First-principles data

Crystal & Symmetry & Case & Method & Remark & Highest phonon wavenumber at q = 0 (without LO–TO splitting) [cm-1] & observed \\
\hline
Mg3HgS2Se2 & #160 & - & DFT-r2SCAN & without LO-TO splitting & 372 & - \\
MgLa2HfO6 & #148 & - & PET-OMAD-S (machine-learned potential) & without LO-TO splitting & 658 & - \\
hafnium(IV) nitride & #12 & (001)-plane biaxial strain: -2.25%, cell clamped out of plane & DFT-PBEsol & without LO-TO splitting & 787 & - \\
Ba2Cu & I4/mmm & - & DFT-HSE06 & without LO-TO splitting & 94 & - \\
La3Y3Bi3Te2Se & Cm & at 4 GPa & DFT-PBEsol & without LO-TO splitting & 181 & - \\
otavite (cadmium carbonate) & - & P = 3 GPa & DFT-PBEsol & without LO-TO splitting & 1408 & CdCO3 (R-3c) at ambient pressure: highest zone-centre phonon = 1393 cm⁻¹ (powder, Raman at ambient conditions) \\
Be2Hg2ZnS5 & #119 & - & DFT-r2SCAN & without LO-TO splitting & 569 & - \\
antimony(III) phosphate & #63 & - & r²SCAN+D3(BJ) & without LO-TO splitting & 1065 & SbPO4 (monoclinic layered, P21/m): highest zone-centre phonon = 1053 cm⁻¹ (powder, 300 K, Raman scattering) \\
YZn2Ge & #123 & biaxially strained by +0.8% in the (001) plane & DFT (LDA) & without LO-TO splitting & 235 & - \\
ilmenite-type zinc metagermanate & - & - & r²SCAN+D3(BJ)-ATM & without LO-TO splitting & 713 & - \\
WC-type ruthenium monoboride & - & biaxially strained by +2.4% in the (11-20) plane & rev-vdW-DF2 & without LO-TO splitting & 505 & - \\
Al5P4Sb & #44 & using the Ga5P4Sb cell parameters & PET-OMAD-S (machine-learned potential) & without LO-TO splitting & 443 & - \\